First-principles data

[PBEsol] orthorhombic Ni4O5Zn in #71, (001) biaxial strain, ε = -0.75%: V/N = 9 Å³ per atom
[PBEsol] SSeV, isolated sheet (remark: doubtful): work function φ = 5.5 eV
[LDA] tetragonal CdO2Sn in #99, 1.5 GPa: hole conductivity effective mass (directional harmonic mean) = 0.703 m_0
[r2SCAN] orthorhombic ordered Si0.125Ge0.875 in #25, (100) biaxial strain, ε = +2%: V/N = 23 Å³ per atom
[HSE06] cubic O8VZr3 in #221, 4 GPa: largest atomic spin magnetic moment = 1.001 Bohr magnetons
[LDA] CoNi2RhAl4 in Fmm2: total magnetic moment per atom = 0.0 μ_B/atom
[PBEsol] rhombohedral AgAlLi5Sn in #160, -1.6% strain applied along the [0001] axis: unit cell dimension a = 4.557 Å, c-axis length = 21.89 Å, crystal density = 3.648 g/cm³, avg. NN distance rNN = 2.696 Å, shortest Al nearest-neighbour distance = 2.608 Å, longest Al–neighbour distance in the first coordination sphere = 2.787 Å
[LDA] rhombohedral ordered In0.5Al0.5As0.25Sb0.75 in #160: V/N = 30 Å³ per atom
[GLLB-SC] rhombohedral Cl6PbTi in #146: theoretical direct gap Eg,dir = 3.330 eV
[WC] rock-salt SY, 3 GPa: V/N = 20 Å³ per atom; vs experimental value: SY (Fm-3m) at ambient pressure: volume = 20.65 Å³/atom (diffraction)
[GFN1-xTB (tight binding)] orthorhombic ordered W0.25Mo0.75S2 in #44, (010) biaxial strain, ε = +3%: hole conductivity effective mass (directional harmonic mean) = 1.160 m_0
[PBEsol] GaAlNAs in R3m, +1.5% biaxial strain in the (0001) plane: V/N = 17 Å³ per atom
[PBEsol] tetragonal ordered BaTi0.5Zr0.5O3 in #123: elastic stiffness c33 = 324.5 GPa, elastic stiffness c44 = 99.42 GPa, Poisson's ratio νH in the Hill approximation = 0.242, polycrystalline P-wave velocity = 7.056 km/s, vt (polycrystal) = 4.118 km/s, θD from the mean sound velocity = 569.4 K
[PBE] YSc3In3N7 in I4mm: softest optical mode frequency at q = 0 (negative if unstable) = 73.26 cm^-1
[HSE06@PBE] Hf2SnSiO8 in I-4m2: theoretical direct gap Eg,dir = 5.138 eV
[RPBE] C15 V2Zr: DOS(EF) = 2.195 states/eV per atom